DFT results

crystal & space group & system & functional & remark & result & experiment \\
\hline
monoclinic Ga3Al5PAs7 & Pm & - & DFT-PBEsol & - & hole mass (harmonic mean over directions) 0.198 m_e & - \\
B2 RuAl & Pm-3m & +0.8% biaxial strain in the (110) plane & DFT-PBEsol & - & volume 13 Å³ per atom & unstrained RuAl (Pm-3m): volume 13.39 Å³/atom (diffraction) \\
trigonal Nb6C & P-31m & - & DFT-r2SCAN & - & volume 17 Å³ per atom & - \\
trigonal Cd3Be5S4Se4 & P3m1 & at 4 GPa & r2SCAN+D4 & - & electron effective mass 0.32 electron masses & - \\
MgGa2Te4 & C2 & - & HSE12 & doubtful: it includes the strain energy of another functional's geometry & energy relative to the I-42m order -25.55 meV/atom & - \\
orthorhombic titanium & Cccm & - & DFT-r2SCAN & - & volume 17 Å³ per atom & Ti (P63/mmc): volume 17.64 Å³/atom (diffraction) \\
Au4MnNiGe2S8 & Amm2 & - & DFT-r2SCAN & - & calculated band gap 0.0 eV & - \\
MnNi7 & P4/mmm & - & MACE-MPA-0 (machine-learned potential) & - & volume 11 Å³ per atom & - \\
orthorhombic Ti15Al6Bi2As & Fmmm & - & OFR2 & - & calculated band gap 0.0 eV & - \\
Cu2HgGeOTe3 & Cm & - & MACE-MPA-0 (machine-learned potential) & - & lowest optical phonon at the zone centre (negative if imaginary) 41.54 cm⁻¹ & - \\
rhombohedral Rb5AgAs2 & R-3m & - & DFT-r2SCAN & - & lowest optical phonon at the zone centre (negative if imaginary) 36.77 cm⁻¹ & - \\
tetragonal Mg2Zn2SeTe3 & P-4m2 & - & DFT-PBEsol & - & lowest optical phonon at the zone centre (negative if imaginary) 36.54 cm⁻¹; onset of strong absorption (10 per μm) 2.494 eV; reflectance at 589 nm 25.65 %; refractive index at 589 nm 3.039; extinction coefficient at 589 nm 0.190; refractive index at 193 nm 1.620 & - \\
tetragonal Ba4Co4SiGe3 & I4mm & +1% biaxial strain in the (001) plane & DFT-PBEsol & - & density of states within about 0.4 eV of the Fermi level 0.816 states/eV per atom; energy relative to the unstrained cell 1.463 meV/atom; mean in-plane stress, positive in tension 0.896 GPa & - \\
monoclinic Hf3TiRh4As4 & Pm & - & PET-OMat-S (machine-learned potential) & - & lowest optical phonon at the zone centre (negative if imaginary) 80.64 cm⁻¹ & - \\
rhombohedral Sr2AgO2Br & R-3m & - & DFT-r2SCAN & - & onset of strong absorption (10 per μm) 3.574 eV; reflectance at 589 nm 11.83 %; refractive index at 589 nm 2.048; extinction coefficient at 589 nm 0.000; refractive index at 193 nm 1.872; extinction coefficient at 193 nm 0.397 & - \\
monoclinic germanium(IV) bromide & C2/c & at 8 GPa & revTPSS & - & hole mass (harmonic mean over directions) 0.608 m_e & - \\